Calculated properties

With DFT-LDA, we obtain for BaTaO3 (No. 221) a polycrystalline longitudinal sound velocity of 6.196 km/s, a speed of sound (shear waves, polycrystal) of 3.397 km/s and a Debye characteristic temperature from elastic data of 476.5 K.
Calculations on TiSi2GeO8 (No. 2) (on the lattice of SnSi2GeO8) with DFT (PBEsol) (remark: doubtful) yield a conduction-band effective mass of 1.81 m₀.
With DFT (PBE), we obtain for CrCo3C3 (P63/mmc) a total magnetic moment per atom of 0.2 μB/atom.
Calculations on MoAg (Cmmm) (-1.2% biaxial strain in the (010) plane) with PW91 (remark: doubtful: it relaxed to a cell whose proportions differ from the given one's by over 8%) yield an average volume per atom of 16 A^3/atom.
Calculations on SbGaBN3 (Cm) with DFT (PBEsol) yield a volumetric mass density of 6.213 g/cm^3, an avg. NN distance r_NN of 1.725 angstrom, a lattice parameter a of 10.60 angstrom, a lattice constant b of 2.973 angstrom, a lattice parameter c of 4.440 angstrom and a β (conventional cell) of 111.0 °.
Calculations on CsW2N6 (No. 227) with PET-MAD-S 1.6 (machine-learned potential) yield a G_VRH of 18.44 GPa, a modulus of elasticity (Hill average) of 51.98 GPa, a single-crystal elastic constant C11 of 110.2 GPa, a single-crystal elastic constant C12 of 88.89 GPa and a single-crystal elastic constant C44 of 26.64 GPa.
With GFN1-xTB (tight binding), we obtain for In3GaN4 (No. 6) (+2% biaxial strain in the (001) plane) an energy relative to the unstrained structure of 5.530 meV atom⁻¹ and a mean in-plane stress σ_∥ (positive = tensile) of 2.699 GPa.
Calculations on magnesium germanium nitride (No. 160) (at 12 GPa) with DFT (PBEsol) yield an average volume per atom of 11 A^3/atom.
With PET-OMat-S (machine-learned potential), we obtain for BaSrHf2O6 (Fm-3m) a bulk modulus B_0 of 160 GPa.
With DFT (PBE), we obtain for lithium niobite (No. 194) a reciprocal of the direction-averaged inverse hole effective mass of 0.687 m₀.
With MACE-MPA-0+D3(BJ) (machine-learned potential), we obtain for WMoSe4 (No. 187) an average volume per atom of 20 A^3/atom.
Calculations on Zn4SeS3 (P-43m) (at 15 GPa) with SevenNet-0+D3(BJ) (machine-learned potential) yield an average volume per atom of 17 A^3/atom.
With DFT-LDA, we obtain for mercury(II) sulfide (No. 152) an average volume per atom of 20 A^3/atom. As measured, it has a volume of 23.55 Å³/atom (diffraction).
Calculations on MgHg2Zn3Se6 (No. 157) with PET-OMat-S+D3(BJ) (machine-learned potential) yield a lowest zone-center optical phonon frequency (negative if imaginary) of 29.68 cm⁻¹.
Calculations on TiZr2 (No. 194) with DFT (r2SCAN) yield a total magnetic moment per atom of 0.9 μB/atom.
Calculations on AuBiS4 (No. 10) with DFT (PBEsol) yield a mean first-shell distance at the S site of 2.798 angstrom.